Calculated properties

PET-OMat-S (machine-learned potential) gives PdNiGe₂ in #31 ((001) in-plane biaxial strain of -0.75%) a volume per atom of 15.1 Å3/atom.
PET-MAD-S 1.6 (machine-learned potential) gives half-Heusler MgCuBi a volume per atom of 21.4 Å3/atom.
DFT (LDA) predicts that BaSrTi2O6 in Pmm2 (at 6 GPa) has a volume per atom of 11.5 Å3/atom.
PET-MAD-S 1.6 (machine-learned potential) gives YAl₃N₄ in #221 a volume per atom of 10.3 Å3/atom.
PET-OMat-S (machine-learned potential) gives In₂PSb in #160 (P = 1 GPa) a volume per atom of 30.7 Å3/atom.
DFT (PBEsol) predicts that TaW3Ag in Cm (at 5 GPa) has a volume per atom of 15.9 Å3/atom.
DFT (r2SCAN) gives HfWTi2O8 in Cm (+4.5% uniaxial strain along [010]) a volume per atom of 13.1 Å3/atom.
PET-OMat-S (machine-learned potential) gives Y₂MoN₂O₂ in #187 a volume per atom of 14.0 Å3/atom.
DFT (PBE) predicts that perovskite KNiF₃ ((001) in-plane biaxial strain of +0.75%) (remark: not the ground state) has a volume per atom of 13.6 Å3/atom.
SevenNet-l3i5 (machine-learned potential) gives Fe5MnO8 in F-43m a volume per atom of 11.5 Å3/atom.
DFT (r2SCAN) gives RuNiAl₂ in #123 a volume per atom of 12.6 Å3/atom.
rSCAN gives ReMoWS₉ in #156 a volume per atom of 26.8 Å3/atom.
rigid-ion Morse (force field) gives AlSc₃O₆ in #146 (under uniaxial strain of -1.5% in the [0001] direction) a volume per atom of 10.8 Å3/atom.
DFT (PBE) gives CuSbTe2 in R3m (at 6 GPa) a volume per atom of 23.8 Å3/atom.
In experiments on unstrained BN (P63/mmc), the volume is 9.04 Å³/atom (diffraction). DFT (LDA) gives hexagonal BN ((0001) in-plane biaxial strain of -0.75%) a volume per atom of 8.6 Å3/atom.
PET-OMat-S (machine-learned potential) predicts that MnFe3Ni4 in I4/mmm has a volume per atom of 11.3 Å3/atom.
PET-MAD-S 1.6 (machine-learned potential) gives Al2TaNbO8 in Cm (+1% uniaxial strain along [100]) a volume per atom of 12.0 Å3/atom.
As measured, MgTe (P63mc) has a volume of 33.00 Å³/atom (diffraction). MACE-MPA-0 (machine-learned potential) predicts that wurtzite MgTe in #186 has a volume per atom of 34.5 Å3/atom.
optB88-vdW gives WMoSe₄ in #187 a volume per atom of 21.4 Å3/atom.
DFT (PBE) gives Ca₂Cr₁₅Ga₂ in #166 a volume per atom of 13.8 Å3/atom.
DFT (PBEsol) predicts that GaAlAsSb in #160 ((0001) in-plane biaxial strain of +3%) has a volume per atom of 26.9 Å3/atom.
DFT (PBE) predicts that Zr₂CSn MAX phase (under uniaxial strain of +1.6% in the [112̄0] direction) has a volume per atom of 18.3 Å3/atom.
PET-OMat-S (machine-learned potential) predicts that Ba2ZrTiO6 in P4/mmm (-2.4% biaxial strain in the (100) plane) has a volume per atom of 13.7 Å3/atom.
PET-OMat-S (machine-learned potential) gives Sb₄TeSe in #164 (under uniaxial strain of +1.5% in the [0001] direction) a volume per atom of 30.8 Å3/atom.
rev-vdW-DF2 predicts that NbW₂MoTe₈ in #156 (P = 4 GPa) has a volume per atom of 23.7 Å3/atom.
DFT (PBE) gives C14 HfFe₂ in #194 (under uniaxial strain of +1.5% in the [0001] direction) a volume per atom of 14.2 Å3/atom.
Experiment gives unstrained FeB4 (Pnnm) a volume of 7.28 Å³/atom (diffraction). PET-OMAD-S (machine-learned potential) predicts that oP10-FeB₄ ((010) in-plane biaxial strain of +3%) has a volume per atom of 7.4 Å3/atom.
DFT (PBE) predicts that IrPt₃Si₄ in #6 ((001) in-plane biaxial strain of -0.75%) has a volume per atom of 15.0 Å3/atom.
In the lab, Fe (Fm-3m) shows a volume of 11.58 Å³/atom (diffraction). PET-OMat-S (machine-learned potential) gives fcc Fe (remark: not the ground state) a volume per atom of 10.3 Å3/atom.
DFT (PBE) predicts that K₂BrI in #123 has a volume per atom of 37.0 Å3/atom.
rigid-ion Morse (force field) predicts that Ti₃GeO₈ in #65 has a volume per atom of 10.2 Å3/atom.
DFT (PBE) gives Mn₂Fe₃Ni₅ in #10 ((001) in-plane biaxial strain of +1.5%) a volume per atom of 11.9 Å3/atom.